First-principles data

B1WC gives MoMg₃P₄ (Pmn2₁) (+1% uniaxial strain along [100]) a theoretical energy gap of 1.41 eV. PET-OMat-S (machine-learned potential) gives Sn₄GaZnCo₆ (P6/mmm) a B0 of 114 GPa. rMS-RPBEl gives KNaTeBr6 (P312) a ΔEf of -0.98 eV atom⁻¹. PBEsol predicts that CuBS2 (I-42d) has a softest optical mode frequency at q = 0 (negative if unstable) of 103.2 cm-1, a direction-averaged optical dielectric constant of 8.666 and a direction-averaged n(0) of 2.944. r2SCAN predicts that CoAgP (F4̄3m) has a magnetic moment of 0.56 μB per atom. SG4 predicts that AgPt₄La (P6̄m2) has a V/N of 18.5 Å³ per atom. r2SCAN+rVV10 predicts that MnPSe (Pmn2₁) (remark: doubtful: the gap is so narrow that the bands may be crossed or inverted) has a theoretical energy gap of 0.09 eV. PET-MAD-S 1.6 (machine-learned potential) gives Tl2H2I3Br (Fmm2) (-0.5% biaxial strain in the (001) plane) a softest optical mode frequency at q = 0 (negative if unstable) of 19.54 cm-1. PBEsol gives Mg₅SSeTe₃ (R3m) (-0.8% uniaxial strain along [0001]) an E_strain of 0.304 meV atom⁻¹ and a uniaxial stress (tension positive) of -0.411 GPa. HSE06 gives Ti₂LaKO₆ (C2/m) (+2% uniaxial strain along [010]) a theoretical minimum direct band gap of 5.166 eV. In the lab, unstrained Sr2TiO4 (I4/mmm) shows a static permittivity of 42 (polycrystal, microwave dielectric measurement). r2SCAN gives layered perovskite distrontium titanate (+2.4% shear strain between [110] and [001]) an εs of 59.3. Experiment gives Cu2ZnSnSe4 (I-4) a thermal conductivity of 3.75 W/(m K) (at slightly above 300 K, on a pressed powder). Experiment gives Cu2ZnSnSe4 (I-4) at ambient pressure a thermal conductivity of 3.2 W/(m K). r2SCAN gives kesterite copper zinc tin selenide (at 6 GPa) a softest optical mode frequency at q = 0 (negative if unstable) of 50.61 cm-1, an average lattice thermal conductivity at room temperature of 7.193 W/mK, a phonon thermal conductivity perpendicular to the c-axis at room temperature of 7.062 W/mK, a κph ∥ c at room temperature of 7.456 W/mK and an average κL at room temperature (isotopically pure) of 7.319 W/mK. BEEF-vdW predicts that CuSrGe (P6₃/mmc) (+1.6% biaxial strain in the (11-20) plane) (remark: without LO-TO splitting) has a top zone-centre optical mode of 203 cm-1. r2SCAN gives Rb₄CsI₄Cl (Immm) an effective mass of electrons of 0.37 m_e. PBEsol predicts that ZnHgBe₂Te₄ (Pmm2) has a softest optical mode frequency at q = 0 (negative if unstable) of 33.33 cm-1, a direction-averaged optical dielectric constant of 9.444 and a direction-averaged n(0) of 3.073. PBEsol predicts that Mg2YZn4 (I4/mmm) has a ΔEf of -0.21 eV atom⁻¹.